Computed values

| crystal | space group | system | method | remark | result | experiment |
|---|---|---|---|---|---|---|
| potassium bromoplatinate | Fm-3m | at 2 GPa | LDA | - | lattice parameter along the a axis 9.771 Å; calculated density 5.360 g/cm³; mean NN distance 2.666 Å; mean Pt-site bond distance (CN = 6) 2.440 Å | K2PtBr6 (J1_1 type, Fm-3m) at ambient pressure: density 4.57 g/cm³ (X-ray density); K2PtBr6 (K2PtCl6 type, Fm-3m) at ambient pressure: a = 10.293 Å |
| Y$_3$In$_5$N$_8$ | Cmm2 | ε$_{biax}$ = +2.4% in the (001) plane, all other strains zero | rVV10 | doubtful | harmonic mean of the directional hole effective masses 0.546 mₑ | - |
| In2S3 | R-3 | - | LDA | - | calculated density 4.880 g/cm³; mean NN distance 2.559 Å; lattice parameter along the a axis 6.470 Å; lattice parameter c 18.35 Å; mean In-site bond distance (CN = 6) 2.604 Å | In2S3 (β, I41/amd): density 4.63 g/cm³ (300 K) |
| ordered W$_{0.875}$Mo$_{0.125}$ | P-4m2 | -1% [110] uniaxial strain | TPSS | doubtful | density of states within about 0.2 eV of the Fermi energy 0.394 states/eV per atom | - |
| tantalum(V) oxide | Cmmm | initial space group P2/m | HSE06@PBE | - | theoretical minimum direct band gap 4.594 eV | Ta2O5 (Amm2): band gap 4.0 eV (powder, diffuse reflectance) |
| AlB6N6As | Fmm2 | - | GFN1-xTB (tight binding) | - | density of states within about 0.4 eV of the Fermi energy 0.137 states/eV per atom | - |
| WSSe | P-6m2 | (0001) plane strained biaxially by +2.4% | GFN1-xTB (tight binding) | - | strain energy 13.50 meV per atom; avg. in-plane stress (+ = tension) 4.807 GPa | - |
| ordered InTe$_{0.5}$Se$_{0.5}$ | Cm | - | PET-OMat-S+D3(BJ) (machine-learned potential) | - | formation energy from the elements -0.38 eV per atom | - |
| ScGaO3 | R32 | - | revPBE | - | lowest Γ-point phonon frequency excluding acoustic modes (imaginary reported as negative) 157.0 cm^-1 | - |
| BaZrGa$_6$ | P4/mmm | - | PBEsol | - | calculated density 6.645 g/cm³; mean NN distance 2.947 Å; lattice parameter along the a axis 4.308 Å; lattice parameter c 8.709 Å; mean Ga-site bond distance (CN = 12) 3.060 Å | - |
| MgZnSc$_4$O$_8$ | F-43m | lattice parameters set to MgZnIn$_4$O$_8$ values | r²SCAN | - | theoretical energy band gap 4.01 eV | - |
| TaRu$_2$Al | P4/mmm | - | r²SCAN | - | incompressibility 245 GPa | - |